First-principles data

[rMS-RPBEl] GaPt₅P in P4/mmm, #123, -4.5% uniaxial strain along [110], other dimensions held: density of states within about 0.2 eV of the Fermi energy = 0.184 states/eV per atom, strain energy per atom = 46.89 meV/atom, stress along the uniaxial loading direction (positive for tension) = -24.15 GPa
[r2SCAN] Ga₂Pd₃B in Pmm2, #25: density of states within about 0.2 eV of the Fermi energy = 0.316 states/eV per atom, directionally averaged bare plasma frequency = 5.538 eV, ρ0λ averaged over transport directions = 12.25 10⁻¹⁶ Ω m²
[r2SCAN+rVV10] Ta2MoCo in P4/mmm: density of states within about 0.2 eV of the Fermi energy = 0.721 states/eV per atom, average electron speed at the Fermi level = 3.541 10⁵ m/s
[PBEsol] NbSe₄ in P4/mcc, #124: density of states within about 0.2 eV of the Fermi energy = 0.265 states/eV per atom, modulus of rigidity (Hill average) = 37.51 GPa, aggregate Young's modulus Y (VRH) = 91.91 GPa, single-crystal elastic constant C11 = 124.8 GPa, single-crystal elastic constant C12 = 27.48 GPa, single-crystal elastic constant C13 = 15.73 GPa
[WC] Pt₄CdSc in F4̄3m, #216: density of states within about 0.2 eV of the Fermi energy = 0.399 states/eV per atom
[revTPSS] MgTi2Pt2 in Immm: density of states within about 0.2 eV of the Fermi energy = 0.873 states/eV per atom, spin polarization P close to the Fermi level = 34.94 %, largest local spin magnetic moment μ_spin = 0.359 μ_B
[PBEsol+D3(BJ)] SnAgF₆ in P1̄, #2: density of states within about 0.2 eV of the Fermi energy = 0.647 states/eV per atom
[HSE03] NbTiSiGe in Pmm2, #25 (remark: doubtful): density of states within about 0.2 eV of the Fermi energy = 0.454 states/eV per atom, average electron speed at the Fermi level = 5.578 10⁵ m/s
[WC] NaAgS in P-6m2: density of states within about 0.2 eV of the Fermi energy = 0.049 states/eV per atom
[PBEsol] L12 PtFe₃ in Pm3̄m, #221, +3% biaxial strain in the (111) plane, other dimensions held: density of states within about 0.2 eV of the Fermi energy = 1.129 states/eV per atom, average electron speed at the Fermi level = 3.007 10⁵ m/s, spin polarization P close to the Fermi level = -59.92 %, largest local spin magnetic moment μ_spin = 2.774 μ_B, strain energy per atom = 26.80 meV/atom, ⟨σ∥⟩ (tension positive) = 10.77 GPa; vs experimental value: unstrained PtFe3 (Pm-3m): ordered moment 2.7 μB (for Fe)
[PBEsol+SOC] In₅CuY in P4/mmm, #123: density of states within about 0.2 eV of the Fermi energy = 0.424 states/eV per atom
[LDA (VWN)] Zr2BTe in R-3m: density of states within about 0.2 eV of the Fermi energy = 0.469 states/eV per atom, average electron speed at the Fermi level = 4.645 10⁵ m/s